compound  space group  system  theory  result  experiment
LaAu5  P4/mmm  -  optB88-vdW  DOS near EF (about ±0.2 eV) 0.365 states/eV per atom  -
Nb3B4  Immm  +4.5% shear strain between [010] and [001]  HSE06  DOS near EF (about ±0.2 eV) 0.250 states/eV per atom; energy relative to the unstrained structure 16.27 meV atom⁻¹; shearing stress 11.30 GPa  -
orthorhombic titanium tantalum boride TiTaB2  Amm2, orthorhombic  -  OFR2  DOS near EF (about ±0.2 eV) 0.382 states/eV per atom; Fermi velocity averaged over the Fermi surface 4.661 10⁵ m/s  -
Ti4ZnInO2  P-6m2  +2.4% biaxial strain in the (10-10) plane  vdW-DF3-opt1  DOS near EF (about ±0.2 eV) 0.685 states/eV per atom; energy relative to the unstrained structure 11.19 meV atom⁻¹; mean in-plane stress (negative in compression) 5.829 GPa  -
PdNb2S4Se2  C2/m  -0.5% uniaxial strain along [010]  OFR2  DOS near EF (about ±0.2 eV) 0.167 states/eV per atom  -
orthorhombic intermetallic Y2RuNiZn  Imm2, orthorhombic  -  PBEsol+SOC  DOS near EF (about ±0.2 eV) 0.665 states/eV per atom  -
orthorhombic intermetallic Au6CdAg  Cmmm, orthorhombic  -  r2SCAN+D3(BJ)-ATM  DOS near EF (about ±0.2 eV) 0.266 states/eV per atom  -
NbRuPdCu  Pmmm  -  PBEsol  DOS near EF (about ±0.2 eV) 0.269 states/eV per atom; Fermi velocity averaged over the Fermi surface 4.516 10⁵ m/s; isotropic shear modulus μ (Hill approximation) 101.1 GPa; VRH Young's modulus 265.2 GPa; intraband plasma frequency ωp (isotropic average) 3.497 eV; ρ0λ averaged over transport directions 23.50 10⁻¹⁶ Ω m²  -
tetragonal indium (In)  I4/mmm, tetragonal  -  r2SCAN+SOC  DOS near EF (about ±0.2 eV) 0.404 states/eV per atom; Fermi velocity averaged over the Fermi surface 16.36 10⁵ m/s; intraband plasma frequency ωp (isotropic average) 10.54 eV; free-carrier plasma energy in the ab plane 10.49 eV; Drude plasma energy ħω_p along the c axis 10.65 eV; ρ0λ averaged over transport directions 7.513 10⁻¹⁶ Ω m²  plasma energy 10.9 eV (unrestricted Drude plus two-Lorentz fit)
tetragonal cadmium tin selenide Cd4SnSe5  I4/mmm, tetragonal  +2% axial strain along [110] at fixed cross-section  r2SCAN  DOS near EF (about ±0.2 eV) 0.129 states/eV per atom; energy relative to the unstrained structure 3.051 meV atom⁻¹; axial stress under uniaxial loading (tensile positive) 2.034 GPa  -
cubic intermetallic SrMg4Sc  F-43m, cubic  uniaxial [110] strain of +0.8%  r2SCAN+D3(BJ)  DOS near EF (about ±0.2 eV) 0.729 states/eV per atom; energy relative to the unstrained structure 0.321 meV atom⁻¹; axial stress under uniaxial loading (tensile positive) 0.478 GPa  -
tetragonal intermetallic TiNbAl2  P4/mmm, tetragonal  -  PBEsol  DOS near EF (about ±0.2 eV) 0.640 states/eV per atom; Fermi velocity averaged over the Fermi surface 4.382 10⁵ m/s; isotropic shear modulus μ (Hill approximation) 60.69 GPa; VRH Young's modulus 158.8 GPa; c11 167.3 GPa; c12 139.1 GPa  -